First-principles data

1. rocksalt lanthanum monotelluride: isotropic Eliashberg theory in PBEsol isotropic Eliashberg Tc 0.2 K; vs observed: superconducting temperature 1.48 K (NaCl type)
2. rhombohedral CaHSi [#166]: isotropic Eliashberg theory in PBEsol isotropic Eliashberg Tc 0.0 K
3. tetragonal Al₃GeRe₂ [#99]: isotropic Eliashberg theory in PBEsol isotropic Eliashberg Tc 9.6 K
4. antiperovskite CdNNi₃: isotropic Eliashberg theory in PBEsol isotropic Eliashberg Tc 6.8 K
5. tetragonal MoPtS [#129]: isotropic Eliashberg theory in PBEsol isotropic Eliashberg Tc 0.0 K
6. hexagonal BaPd [#194]: isotropic Eliashberg theory in PBEsol isotropic Eliashberg Tc 0.0 K
7. rhombohedral C₂TiW [#166]: isotropic Eliashberg theory in PBEsol isotropic Eliashberg Tc 8.2 K
8. cubic Laves phase Be₂Nb: isotropic Eliashberg theory in PBEsol isotropic Eliashberg Tc 0.0 K; vs observed: superconducting temperature 2.15 K (cubic)
9. orthorhombic Ba₂Bi₃ [#71]: isotropic Eliashberg theory in PBEsol isotropic Eliashberg Tc 3.3 K; vs observed: superconducting temperature 4.4 K
10. tetragonal B₂NbTi₂ [#127]: isotropic Eliashberg theory in PBEsol isotropic Eliashberg Tc 3.6 K
11. Heusler LuPd₂Sn: isotropic Eliashberg theory in PBEsol isotropic Eliashberg Tc 2.3 K; vs observed: superconducting temperature 3.05 K (by transport measurements)
12. α-titanium aluminum carbide 312: isotropic Eliashberg theory in PBEsol isotropic Eliashberg Tc 0.0 K